First-principles data

crystal & symmetry & system & functional & remark & result & measured \\
\hline
In5BP6 & Cm & - & DFT-PBEsol & doubtful & static ε$_{r}$ 15 & - \\
diamond-cubic Ge & Fd-3m & - & GFN1-xTB (tight binding) & - & estimated Vickers hardness (empirical correlation) 4.947 GPa; v$_{L}$ (polycrystal) 4.782 km s⁻¹; polycrystalline shear wave velocity 2.574 km s⁻¹; Θ$_{D}$ (elastic) 295.0 K & Vickers hardness 780 kgf/mm², or 7.65 GPa (diamond), longitudinal speed of sound 5.5 km/s (single crystal), transverse speed of sound 3.1 km/s (293 K), Debye temperature 373 K (compiled low-temperature limit) \\
Ca3GeAs & Pm-3m & - & MS2 & - & enthalpy of formation -0.5 eV per atom & - \\
HfTe$_{5}$ (hafnium pentatelluride) & - & two-dimensional crystal, +3% biaxial strain in its plane & DFT-PBEsol & - & calculated band gap E$_{g}$ 0.0 eV & - \\
Hf$_{3}$WSi$_{4}$ & Pmm2 & on the lattice of WTi3Si4 & DFT-PBE & - & avg. NN distance r$_{NN}$ 2.602 angstrom; average Hf-site bond length (12 nearest neighbors) 2.789 angstrom & - \\
AlGaSc$_{4}$As$_{6}$ & P3m1 & - & DFT-PBEsol & - & enthalpy of formation -0.6 eV per atom & - \\
RhO2 & Fm-3m & - & DFT-PBEsol & - & average volume per atom 10 A^3/atom & - \\
ZrSi$_{5}$N$_{8}$ & I$\bar{4}$ & -1.5% biaxial strain in the (001) plane & GFN1-xTB (tight binding) & - & electron effective mass m* 3.88 m_0 & - \\
ordered Mg$_{0.25}$Zn$_{0.75}$O & Pmm2 & -3% biaxial strain in the (001) plane & DFT-PBEsol & doubtful & static ε$_{r}$ 9 & - \\
sulvanite-type copper niobium sulfide & - & +2% uniaxial strain along [001] & DFT-PBEsol & without LO-TO splitting & maximum zone-center phonon frequency (no LO-TO splitting) 431 1/cm & unstrained Cu3NbS4 (P-43m): highest zone-centre phonon 440 cm⁻¹ (infrared reflectivity) \\
ZrIr & Pm$\bar{3}$m & - & MACE-MPA-0 (machine-learned potential) & - & average volume per atom 18 A^3/atom & volume 18.26 Å³/atom (diffraction) \\
PdCo & R$\bar{3}$m & +0.75% biaxial strain in the (10-10) plane & MACE-MPA-0 (machine-learned potential) & - & average volume per atom 14 A^3/atom & - \\